Calculated properties

When Hf6IrGa2 (P-62m) (at 8 GPa) is calculated with DFT (r2SCAN), the average volume per atom is 18.6 Å3/atom.
When Hg1 Pb2 S6 Sn3 (C2/m, no. 12) is calculated with DFT-PBEsol, the average volume per atom is 24.3 Å3/atom.
In the lab, Mg2GeO4 (Fd-3m) shows a volume of 10.01 Å³/atom (diffraction). When Mg2GeO4 (magnesium orthogermanate) (C2/m, no. 12) is calculated with DFT-PBEsol, the average volume per atom is 9.9 Å3/atom.
When Cu1 Nb3 (P4/nmm, no. 129) is calculated with DFT (r2SCAN), the average volume per atom is 16.6 Å3/atom.
We ran PET-OMat-S (machine-learned potential) on Cu2 Li2 Pd1 (R-3m, no. 166) and found that its average volume per atom is 12.7 Å3/atom.
We ran DFT-PBEsol on Ge2 Ir1 Ti2 (P4/mbm, no. 127) and found that its average volume per atom is 15.3 Å3/atom.
We ran DFT (r2SCAN) on Ba2 Mo1 O6 W1 (Fm-3m, no. 225) and found that its average volume per atom is 13.5 Å3/atom.
When Cl1 Co1 S1 (C2/m, no. 12) is calculated with rVV10, the average volume per atom is 17.9 Å3/atom.
In the lab, RuO2 (P42/mnm) shows a volume of 10.46 Å³/atom (diffraction). We ran MS-B86bl on RuO2 (P42/mnm) and found that its average volume per atom is 10.6 Å3/atom.
We ran DFT (r2SCAN) on Ti3NbFe (C2/m) (at 2 GPa) and found that its average volume per atom is 15.3 Å3/atom.
We ran PET-MAD-S 1.6 (machine-learned potential) on BePbPSb (Cc) and found that its average volume per atom is 24.7 Å3/atom.
Measurements on C7BrF4N (Pna21) at ambient pressure find a volume of 14.34 Å³/atom (180 K, diffraction). We ran r2SCAN+D3(BJ)+SOC on C7BrF4N (Pna21) (at 2 GPa) and found that its average volume per atom is 12.4 Å3/atom.
When MoRuCoAl (Pmmm) is calculated with DFT (r2SCAN), the average volume per atom is 13.5 Å3/atom.
When Mo2 S1 Se7 W2 (P3m1, no. 156) (+1.5% isotropic strain within the (0001) plane) is calculated with rev-vdW-DF2, the average volume per atom is 20.7 Å3/atom.
We ran r2SCAN+SOC on Ge2 Ru1 Zr2 (P4/mbm, no. 127) and found that its average volume per atom is 17.5 Å3/atom.
We ran hybrid DFT (HSE06) on Co2 Ni2 Pd1 Pt5 (P2/m, no. 10) and found that its average volume per atom is 14.2 Å3/atom.